- tetragonal Mo₂TiNb₂ [I4/mmm]: DFT-HSE06 calculated band gap 0.0 eV
- tetragonal CuFr₅O₂Te [P4/mmm]: optPBE-vdW calculated band gap 0.2 eV
- monoclinic Mo₃Nb₂Al [P2/m]: DFT (LDA) calculated band gap 0.0 eV
- β-WB [Cmcm]: TM calculated band gap 0.0 eV [measured: band gap 0 eV (β, orthorhombic Bf CrB-type, metallic, no gap)]
- monoclinic SnAg₂STeSe [Cc]: DFT-HSE06 calculated band gap 0.8 eV
- tetragonal aluminum tantalate [I4₁md]: SCAN0 calculated band gap 5.3 eV
- rhombohedral zinc cyanamide [R3̄m], (112̄0) biaxial strain, ε∥ = -2.4%, ε⊥ = 0: mBEEF calculated band gap 2.7 eV [measured: unstrained ZnCN2 (I-42d): band gap 4.32 eV (indirect gap)]
- monoclinic V₂Ti₂CN₃ [Pm]: HISS calculated band gap 0.0 eV